We ran SOGGA11-X on Cu<sub>2</sub>MgSe<sub>3</sub>SnTe (#8) and found that its computed minimum direct band gap is 2.731 eV.

When CaCdMg<sub>2</sub>O<sub>4</sub> (#65) (+3% biaxial strain in the (001) plane) is calculated with HSE, the computed minimum direct band gap is 4.101 eV.

In the lab, Ga0.4Al0.6N (alloy, P63mc) shows a band gap of 5.0 eV (film, 10 K, band-edge photoluminescence peak). When ordered Ga<sub>0.4</sub>Al<sub>0.6</sub>N (#160) (-3.6% biaxial strain in the (0001) plane) is calculated with M06, the computed minimum direct band gap is 5.189 eV.

When As<sub>2</sub>BiCsZn<sub>4</sub> (#123) (at 1.5 GPa) is calculated with HSE (remark: doubtful), the computed minimum direct band gap is 0.229 eV.

When GeI<sub>4</sub>Si<sub>3</sub>Te<sub>4</sub> (#1) is calculated with vdW-DF-cx, the computed minimum direct band gap is 0.715 eV.

We ran HSE on Al<sub>2</sub>AsGa<sub>2</sub>N<sub>3</sub> (#35) and found that its computed minimum direct band gap is 0.381 eV.

When B<sub>2</sub>BiKO<sub>6</sub> (#148) is calculated with TASK, the computed minimum direct band gap is 3.047 eV.

We ran DD-RSH-CAM on HRhS<sub>2</sub> (#31) (-1% biaxial strain in the (010) plane) and found that its computed minimum direct band gap is 1.784 eV.